DFT results

According to PBE, cubic lithium sulfide (remark: without LO-TO splitting) has a highest phonon wavenumber at q = 0 (without LO–TO splitting) of 372 cm⁻¹. When it is measured, the highest zone-centre phonon is 373 cm⁻¹ (powder, Raman spectroscopy).

At the PBE level, WAs2 [C2/m] shows a DOS within ~0.2 eV of EF of 0.412 states/eV per atom.

According to LDA, a sheet of SnS has a length of lattice vector a of 4.001 Å, a lattice parameter b of 4.028 Å, a mean distance to the closest neighbouring atom of 2.539 Å, a vertical distance between the top and bottom atoms of 2.861 Å, a smallest first-neighbour distance of sulfur of 2.539 Å and a largest S–ligand distance in the first coordination shell of 2.774 Å.

At the PBE+D3(BJ) level, wurtzite aluminum arsenide [No. 186] ((0001) biaxial strain, ε = +1%) shows a frequency of the lowest Γ-point optical mode (negative values denote imaginary frequencies) of 67.57 cm⁻¹.

According to PBEsol, ordered K0.5Li0.5S [No. 194] has a mean atomic volume of 23 Å3/atom.

At the PBE level, PbZrO3 [Pm-3m] (on the lattice of PbTiO3) shows a frequency of the lowest Γ-point optical mode (negative values denote imaginary frequencies) of -179.3 cm⁻¹.

According to HSE06, a sheet of SbScSeTe2 (strained +2.4% along both in-plane axes) (remark: doubtful) has an E_vac − E_VBM of 6.2 eV.

At the PBEsol+SOC level, AuPt [No. 123] ((110) biaxial strain, ε = -1%) shows a DOS within ~0.2 eV of EF of 0.746 states/eV per atom and an average band velocity magnitude at EF of 5.066 10⁵ m/s.

At the PET-OMat-S (machine-learned potential) level, CoGeNi5Si2 [No. 38] shows a mean atomic volume of 11 Å3/atom.

At the PBE level, MoTi [No. 67] shows a DOS within ~0.2 eV of EF of 1.444 states/eV per atom.

At the PBE level, Cs2TlGaCl6 [Fm-3m] shows a formation energy of -1.5 eV per atom.

At the r2SCAN level, α-manganese sulfate (ferromagnetic) shows a mean atomic volume of 12 Å3/atom. Experimentally, MnSO4 (Cmcm) has a volume of 12.09 Å³/atom (diffraction).

According to RPBE, Fe6Se5Te [No. 146] has a maximum atom-resolved spin moment of 2.820 Bohr magnetons.

At the LDA level, HgN2Si [No. 187] shows a DOS at EF of 0.458 states/eV per atom and an average band velocity magnitude at EF of 4.110 10⁵ m/s.

At the PBEsol level, InFeO3 [P63/mmc] (-3% biaxial strain in the (0001) plane, other dimensions held) shows a DOS within ~0.2 eV of EF of 0.612 states/eV per atom, a spin polarization near EF of -84.09 %, a maximum atom-resolved spin moment of 2.226 Bohr magnetons, an energy difference ΔE with respect to the unstrained lattice of 29.02 meV atom⁻¹ and a mean in-plane stress σ∥ (positive = tensile) of -14.43 GPa.

At the MACE-MPA-0 (machine-learned potential) level, ordered Ta0.5Nb0.5Co2 [No. 166] (remark: without LO-TO splitting) shows a highest phonon wavenumber at q = 0 (without LO–TO splitting) of 326 cm⁻¹.